{"formula": "columbite-type SnO2", "xc": "HSE06@PBE", "theoretical energy band gap [eV]": 3.07, "experimental value": "SnO2 (Pbcn): band gap 3.74 eV (film, optical transmission)"}
{"formula": "CoAl", "sg": "R-3m", "xc": "PW91", "theoretical energy band gap [eV]": 0.00, "experimental value": "CoAl (Pm-3m): band gap 0 eV (metallic, no gap)"}
{"formula": "Ga3AlAs4", "sg": "Cm", "case": "(010) surface, 6.1 Å film", "xc": "SCAN", "theoretical energy band gap [eV]": 1.10, "experimental value": "Ga0.75Al0.25As (alloy, F-43m): band gap 1.81 eV (film, 300 K, direct, reflectivity)"}
{"formula": "KNa2SbS4", "sg": "I-42m", "xc": "PBE0@PBE", "theoretical energy band gap [eV]": 3.88}